| crystal | space group | system | theory | result | lab value |
|---|---|---|---|---|---|
| NaBaPtH5 | Imm2 | - | GGA-PBEsol | piezoelectric coefficient e_33 along the direction of its maximum 0.54 C/m²; piezoelectric charge coefficient d_33 along the direction of its maximum 24.2 pC/N; highest longitudinal piezoelectric g constant 207.7 mV m/N; largest shear component of the piezoelectric tensor d_ij 44.4 pC/N; hydrostatic piezoelectric strain constant 5.2 pC/N; largest squared coupling factor of the longitudinal thickness mode 6.7 % | - |
| Mg2OsSi | P63/mmc, No. 194 | - | GGA-PBEsol | resistivity of a square wire of width 8 nm at 300 K 32.4 μΩ·cm | - |
| YZn12 | I4/mmm, No. 139 | - | GGA-PBE | volume 15.7 Å3/atom | volume 15.73 Å³/atom (diffraction) |
| Li3IrSn | R3m, No. 160 | - | r²SCAN | formation energy per atom -0.34 eV per atom | - |
| 2H-MoTe2 | - | - | r²SCAN | highest hole effective mass in any crystal direction 1.83 m0; energy separation to the next band at the valence band maximum 0.45 eV; smallest vertical gap to the next band up among states near the conduction band edge 0.46 eV; smallest energy separation to the next band among states near the valence band maximum 0.02 eV; ⟨m_h*⟩ parallel to the layers (r²SCAN) 1.07 m0 | - |
| MgGa4N4 | R3m, No. 160 | - | HSE | theoretical minimum direct band gap 2.56 eV; mass per unit volume 5.73 g/cm^3; decomposition energy (negative if stable) 59 meV/atom | - |
| Ba2PdH4 | I4/mmm, No. 139 | - | r²SCAN | mass per unit volume 5.53 g/cm^3; energy of cohesion 3.03 eV per atom; total density of states (TDOS) at E_F 0.262 per eV per atom | - |
| Sc2Cd6SnC | R-3m, No. 166 | wavelength: 600, thickness: 10 | PBEsol, from the optical spectrum | Drude plasma energy ħω_p 4.58 eV | - |
| NaLiZnSe2 | Amm2, No. 38 | - | r²SCAN | total magnetic moment per atom 0.00 μB per atom | - |
| LaRhSiH | P4/nmm, No. 129 | - | GGA-PBEsol | ρ_ph(300 K) along the most conductive axis 37.49 μΩ·cm; ρ_max/ρ_min over crystal directions 1.23; phonon-limited electrical resistivity at 77 K from the Ziman formula 5.85 μΩ·cm; phonon-limited temperature coefficient of resistivity α (300 K) 0.40 % per K; Drude relaxation time at 300 K 11.1 fs; DFT-PBEsol intraband plasma frequency 3.32 eV | - |
| Sr3Ca2SnS6 | P1, No. 1 | - | HSE | theoretical minimum direct band gap 2.49 eV | - |
| KInCl2F2 | Cmcm, No. 63 | - | HSE | theoretical minimum direct band gap 4.94 eV | - |